YAl2BN4 (No. 156) was studied in GW (G0W0@PBE), where its computed smallest direct gap equals 2.996 eV.
ZnCu<sub>2</sub>Ni (P4/mmm) (uniaxially strained by -0.8% along [110]) was studied in CHGNet 0.3.0 (machine-learned potential), where its V/N equals 11.9 Å3/atom. When unstrained ZnCu2Ni (P4/mmm) is measured, the volume is 12.01 Å³/atom (diffraction).
Within PBE0@PBE, NbTaNa<sub>2</sub>O<sub>6</sub> (R3) (-0.75% isotropic strain within the (0001) plane) is found to have a computed energy gap of 6.97 eV.
cooperite (platinum(II) sulfide) ((100) in-plane biaxial strain of +1.5%, no out-of-plane cell relaxation) was studied in GW (G0W0@PBE), where its computed energy gap equals 0.98 eV. When unstrained PtS (P42/mmc) is measured, the optical gap is 0.8 eV (298 K).